shandite (Pb2Ni3S2), -1% isotropic strain within the (0001) plane
functional: AM05+U
V/N: 16 Å³/atom
lab value: unstrained Pb2Ni3S2 (R-3m): volume = 17.51 Å³/atom (diffraction)

Ge2Si [I-4m2], +2% biaxial strain in the (001) plane
functional: Tersoff (force field)
V/N: 22 Å³/atom

BaSrCaMgGe2O8 [P3m1]
functional: rigid-ion Morse (force field)
V/N: 14 Å³/atom

tin germanide (SnGe) [Fm-3m]
functional: LAK
V/N: 25 Å³/atom